Compound & Symmetry & Case & Method & Result & experiment \\
\hline
Br$_{2}$ClCr & - & 2D form & PW91 & net magnetization 0.75 μB per atom & - \\
CaB2PtO6 & R-3 & Si substituting for B, 12.5% Si & DFT (PBE) & net spin magnetisation per cell 1 μ_B; highest spin magnetic moment among all atomic sites 0.578 μ_B & - \\
Zr2AlN & P63/mmc & neutral H interstitial, 32-atom cell & DFT (PBE) & electronic DOS in a window of about ±0.4 eV centered on the Fermi energy 0.369 states/eV per atom & - \\
cubic CoSSb (001) & P2$_{1}$3 & 5.8 Å thick film & SevenNet-l3i5 (machine-learned potential) & E$_{surf}$ 0.66 J/m² & - \\
orthorhombic MgO$_{2}$Zn (010) & Pmc2$_{1}$ & 5.6 Å thick film & revPBE+D3(BJ) & valence band maximum below the vacuum level 5.30 eV & - \\
orthorhombic Ca$_{2}$OSb$_{2}$Sr$_{2}$ & Imm2 & neutral strontium antisite on the calcium site (SrCa) (14-fold site), 35-atom supercell & DFT (PBEsol) & average nearest-neighbor outward relaxation at the defect site 0.099 Å; largest host-atom relaxation distance 0.103 Å & - \\
rhombohedral Bi$_{2}$LaLuPt$_{2}$ & R3m & - & DFT (PBE) & electronic DOS in a window of about ±0.4 eV centered on the Fermi energy 0.105 states/eV per atom & - \\
orthorhombic AgCuInPt & Pmmm & substitutional gold on the platinum site (AuPt), Au doping level: 25% & revPBE & electronic DOS in a window of about ±0.4 eV centered on the Fermi energy 0.361 states/eV per atom & - \\
SnSi7 & P3m1 & P substituting for Si (site 1 of 7), 1 in 28 & rSCAN & electronic DOS in a window of about ±0.4 eV centered on the Fermi energy 0.139 states/eV per atom & - \\
cubic Cs$_{2}$H$_{6}$Pt (110) & Fm$\bar{3}$m & 6.3 Å thick film & DFT (PBEsol) & EA 1.15 eV & - \\
beta-InSe & - & 2D form, 1 monolayer & HSE06@PBE & EA 4.15 eV & InSe (layered, R3m): electron affinity = 4.45 eV (few layers) \\
rhombohedral Cs$_{2}$FI (11$\bar{2}$0) & R$\bar{3}$m & 4.8 Å thick film & DFT (PBE) & computed minimum direct energy gap 3.586 eV & - \\